Simulation summary

[PBEsol] RuCoCu2 (P3m1), (11-20)-oriented surface, 7.7 Å film: magnetic moment = 0.47 Bohr magnetons per atom
[r2SCAN] GdGa3O6 (R3): magnetic moment = 0.70 Bohr magnetons per atom
[PBEsol] FeCu5PtNi (Amm2): magnetic moment = 0.45 Bohr magnetons per atom
[PBE] MnFe6 (C2/m) (remark: doubtful): magnetic moment = 0.96 Bohr magnetons per atom
[PBE+D3(BJ)] ZrVSe2Te2 (Pm): magnetic moment = 0.21 Bohr magnetons per atom
[PBEsol] RuCoNi (P2_1/m): magnetic moment = 0.47 Bohr magnetons per atom
[LDA] NiAg (P-6m2), (11-20)-oriented surface, 5.4 Å film (remark: doubtful): magnetic moment = 0.25 Bohr magnetons per atom
[LDA] NiAs-type CrSb, (11-20)-oriented surface, 6.0 Å film: magnetic moment = 1.53 Bohr magnetons per atom
[PBE] MgMnS2 (Cm), (010)-oriented surface, 7.3 Å film (remark: not the ground state): magnetic moment = 1.25 Bohr magnetons per atom
[AM05] Fe2CoNi (P4/mmm) (remark: doubtful: the cell's symmetry or starting geometry may have kept it from a lower structure): magnetic moment = 1.94 Bohr magnetons per atom
[PBEsol] L12 Fe3Ge: magnetic moment = 1.56 Bohr magnetons per atom; vs measured: saturation moment per atom 1.65 μB (cubic L1_2 (ε1), 0 K)
[r2SCAN] FeB-type MnB, (001)-oriented surface, 8.1 Å film: magnetic moment = 1.14 Bohr magnetons per atom
[LDA] Mo6CoIr (Pm-3): magnetic moment = 0.20 Bohr magnetons per atom
[r2SCAN] Bi2LaFeO6 (R3): magnetic moment = 0.50 Bohr magnetons per atom
[PBEsol] FeCoNi (I4mm): magnetic moment = 1.58 Bohr magnetons per atom; vs measured: Fe0.333Co0.333Ni0.333 (alloy, Fm-3m): saturation moment per atom 1.702 μB (5 K, SQUID magnetometry)
[PBE] LaMnFeGe2 (I-4m2): magnetic moment = 0.53 Bohr magnetons per atom